First-principles data

[r2SCAN meta-GGA] γ-titanium aluminide [P4/mmm]: formation energy = -0.44 eV/atom; vs measured: formation enthalpy = -72.7 kJ/mol
[r²SCAN+rVV10] KB2F7 [C2]: density = 2.56 g/cm³, cohesive energy = 5.14 eV/atom
[HSE06 hybrid DFT] PtLi2 [Fm-3m]: volume = 17.3 Å³/atom; vs measured: PtLi2 (P6/mmm): volume = 13.46 Å³/atom (diffraction)
[r2SCAN meta-GGA] Ti5Hf2ScN8 [I4/mmm]: net magnetic moment = 0.00 μB/atom
[r2SCAN meta-GGA] PrN2 [C2/c]: formation energy = -0.89 eV/atom
[r²SCAN+rVV10] RuSrPF [P4/nmm]: net magnetic moment = 0.00 μB/atom
[rev-vdW-DF2] Y2Se3Br [Cmcm]: formation energy = -1.75 eV/atom
[GGA-PBEsol] NbGeSb [P4/nmm]: calculated band gap = 0.00 eV
[r2SCAN meta-GGA] Sc3BSb [Pm-3m]: energy above competing phases = 59 meV/atom
[r2SCAN meta-GGA] BaUO2F4 [P-1]: calculated Kane energy of the transition across the least direct gap = 0.00 eV
[r2SCAN meta-GGA] Rh5La2B4 [Fmmm]: density = 8.85 g/cm³, energy above competing phases = -18 meV/atom, cohesive energy = 6.20 eV/atom, states at Fermi level = 0.34 per eV per atom
[r²SCAN+rVV10] Sr2S3O11 [P1]: static dielectric constant = 5.7